Simulation summary

With PET-OMAD-S+D3(BJ) (machine-learned potential), we obtain for Zr2N2Se (space group P63/mmc) ((0001) plane strained biaxially by +1%) an energy relative to the unstrained cell of 3.180 meV/atom and a mean in-plane stress, positive in tension of 3.418 GPa.

With DFT-PBEsol, we obtain for Al2Ga2NP3 (space group C2) (remark: without LO-TO splitting) a top optical phonon of 626 cm⁻¹.

Calculations on Ag2CuSbO4 (space group P1) with SevenNet-0 (machine-learned potential) yield a shear modulus (Hill average) of 11.80 GPa, a Young's modulus (Hill average) of 33.29 GPa, a Poisson's ratio (Hill average) of 0.411, a longitudinal speed of sound in a polycrystal of 3.525 km/s, a transverse speed of sound in a polycrystal of 1.372 km/s and an elastic Debye temperature of 186.1 K.

Experiment gives unstrained ZnS (16-layer polytype, P63mc) a volume of 19.78 Å³/atom (diffraction). With r²SCAN+D3(BJ)-ATM, we obtain for zinc monosulfide (ZnS) (space group P63mc) (-0.5% [1-100] uniaxial strain) a volume of 19 Å³ per atom.

Calculations on CdMg7O8 (space group Cmmm) with DD-r²SCANH yield a calculated smallest direct gap of 6.727 eV.

Calculations on Mo2V5 (space group I4/mmm) with DFT-r2SCAN yield a lowest optical phonon at the zone centre (negative if imaginary) of 28.27 cm⁻¹.

With MACE-MPA-0 (machine-learned potential), we obtain for Mn3Pt (space group P4mm) (remark: not the ground state; doubtful) an energy of formation of -0.2 eV per atom.

With DFT-HSE06, we obtain for Pb2PtRhTi2 (space group P-6m2) (at the lattice parameters of Ti2RhPtAl2) a calculated band gap of 0.0 eV.

With DFT-r2SCAN, we obtain for lanthanum yttriate (LaYO3) (space group P21/m) a shear modulus (Hill average) of 39.36 GPa, a Young's modulus (Hill average) of 107.2 GPa, a Poisson's ratio (Hill average) of 0.361, a longitudinal speed of sound in a polycrystal of 5.436 km/s and a transverse speed of sound in a polycrystal of 2.532 km/s.

With DFT-PBEsol, we obtain for NiPt2Co (space group P2/m) a volume of 13 Å³ per atom.

Calculations on Ru2VZr (space group P4/mmm) (at the lattice parameters of ZrTaRu2) with DFT (LDA) (remark: doubtful) yield a net moment of 0.0 μB per atom.

Calculations on Mg3Rb2GeP4 (space group C222) with PET-MAD-S 1.6 (machine-learned potential) yield a shear modulus (Hill average) of 18.21 GPa, a Young's modulus (Hill average) of 45.12 GPa, a Poisson's ratio (Hill average) of 0.239, a longitudinal speed of sound in a polycrystal of 4.325 km/s, a transverse speed of sound in a polycrystal of 2.534 km/s and an elastic Debye temperature of 283.1 K.

Calculations on tetragonal CHN (at 4.5 GPa) with HSE06+D3 yield a change in volume of -27.37 %.

With EAM (force field), we obtain for W2AuPd3 (space group Pmm2) (+2.4% uniaxial strain along [001], other dimensions held) (remark: without LO-TO splitting) a top optical phonon of 167 cm⁻¹.

Calculations on BaSrHgSb2 (space group Cmc21) with PBEsol+D3(BJ) yield a bulk modulus of 45 GPa.

With DFT (LDA), we obtain for PdNb3 (space group Pm-3n) a density of states within about 0.4 eV of the Fermi level of 1.095 states/eV per atom, a shear modulus (Hill average) of 79.45 GPa, a Young's modulus (Hill average) of 212.3 GPa, an elastic constant C11 of 389.0 GPa, an elastic constant C12 of 129.2 GPa and an elastic constant C44 of 56.52 GPa.